Calculated properties

We ran DFT (PBEsol) on Pd₄AuCu (#123) and found that its intrinsic resistivity at 300 K is 7.8 micro-ohm cm. We ran DFT (PBEsol) on FrK₂F₃ (#164) (remark: doubtful) and found that its harmonic average of the effective mass of holes over crystal directions is 4.632 m₀. As measured, Cd (P63/mmc) at ambient pressure has a volume of 21.59 Å³/atom (diffraction). When hcp Cd (#194) (at 1.5 GPa) is calculated with HSE06 hybrid DFT, the V/N is 21.9 A^3/atom. We ran HSE06 hybrid DFT on SrCa₂Zn₂Ga₂ (#166) and found that its electronic density of states near the Fermi level (within about 0.2 eV) is 0.278 states/eV per atom. We ran DFT (PBEsol) on InLa₂Zn₃Al₄ (#115) and found that its c33 is 125.9 GPa, its c44 is 62.96 GPa, its Poisson's ratio (Hill) is 0.230, its polycrystalline longitudinal sound velocity is 5.018 km/s, its shear sound speed (polycrystalline) is 2.970 km/s and its elastic-constant Debye temperature TD is 359.6 K. When CdHg2MnS4 (Cm) is calculated with r²SCAN+rVV10 (remark: not the ground state; doubtful: it includes the strain energy of another functional's geometry), the formation energy is -0.62 eV atom⁻¹. We ran vdW-DF-C09 on LaAg₄ (#139) and found that its V/N is 21.0 A^3/atom. When Y₂AgC (#166) is calculated with DFT (PBEsol), the electronic density of states near the Fermi level (within about 0.2 eV) is 0.904 states/eV per atom, the average band velocity magnitude at EF is 2.948 10⁵ m/s, the Hill shear modulus is 35.39 GPa, the polycrystalline Young's modulus (Hill) is 92.39 GPa, the c11 is 134.3 GPa and the c12 is 46.67 GPa. When In₅N₂P₂As (#160) (+2.4% biaxial strain in the (0001) plane) is calculated with PET-MAD-S 1.6 (machine-learned potential), the lowest zone-center optical phonon frequency (negative if imaginary) is 34.98 cm^-1. When Cs₂Cd₂SSe₂ (#12) (on the lattice of Rb2Cd2SSe2) is calculated with r2SCAN meta-GGA, the static dielectric constant κ is 10.2. When δ′-NbN (#194) (+1% biaxial strain in the (11-20) plane) is calculated with r2SCAN meta-GGA, the electronic density of states near the Fermi level (within about 0.2 eV) is 0.182 states/eV per atom, the average band velocity magnitude at EF is 4.305 10⁵ m/s, the E_strain is 4.471 meV per atom and the mean in-plane stress (negative in compression) is 6.544 GPa. When FrRb₃Te₂ (#115) is calculated with DFT (PBEsol), the V/N is 52.5 A^3/atom.